Calculated properties

crystal & symmetry & system & functional & remark & result & measured \\
\hline
TaAs & I4$_1$md & -2.25% (001) biaxial strain & DFT-LDA & doubtful & energy relative to the unstrained cell 19.16 meV/atom & - \\
FeCoPt$_2$B$_2$ & Fmm2 & - & PET-OMat-S (machine-learned potential) & without LO-TO splitting & highest zone-center phonon 442 cm⁻¹ & - \\
rocksalt HfN & - & - & optB88-vdW & - & density of states within about 0.2 eV of the Fermi level 0.313 states/eV per atom; mean Fermi velocity 10.64 10⁵ m/s & - \\
hcp Sc & P6$_3$/mmc & - & SevenNet-0 (machine-learned potential) & without LO-TO splitting & highest zone-center phonon 173 cm⁻¹ & highest zone-centre phonon = 230.5 cm⁻¹ (inelastic neutron scattering) \\
MgAl2O4 & R3m & -1.5% biaxial strain in the (0001) plane, other dimensions held & GGA-PBE & - & hole mass (harmonic mean over directions) 1.642 m_e; energy relative to the unstrained cell 6.913 meV/atom; mean in-plane stress, positive in tension -7.425 GPa & - \\
InAl$_2$P$_3$ & P3m1 & -2.4% (0001) biaxial strain & PET-OMAD-S (machine-learned potential) & - & volume 21.3 Å³ per atom & - \\
HfZrSe$_2$Te$_2$ & - & ultrathin sheet & DFT-LDA & - & work function 5.10 eV & - \\
ordered Zr$_{0.5}$Ti$_{0.5}$Si & Pmn2$_1$ & -1.5% (001) biaxial strain & GGA-PBE & - & longest distance from Si to its first shell of neighbours 2.933 Å; strain normal to the (001) plane 0.784 % & - \\
Fe$_2$Co$_2$Ni & R3m & -4.5% (0001) biaxial strain & BLYP & - & density of states within about 0.2 eV of the Fermi level 1.170 states/eV per atom; spin polarisation near the Fermi level -20.23 %; largest spin moment on one atom 2.017 μB & - \\
Cs2RbPb3I9 & P-3m1 & - & PET-OMAD-S (machine-learned potential) & - & volume 48.9 Å³ per atom & - \\
ScAlO$_3$ perovskite & - & -3% [001] uniaxial strain & MACE-MPA-0 (machine-learned potential) & - & volume 9.4 Å³ per atom & unstrained ScAlO3 (Pnma): volume = 9.30 Å³/atom (283 K, diffraction) \\
LiAgB$_2$C$_2$ & Imm2 & - & PET-OMAD-S (machine-learned potential) & - & lowest optical phonon at the zone centre (negative if imaginary) -115.7 cm⁻¹ & - \\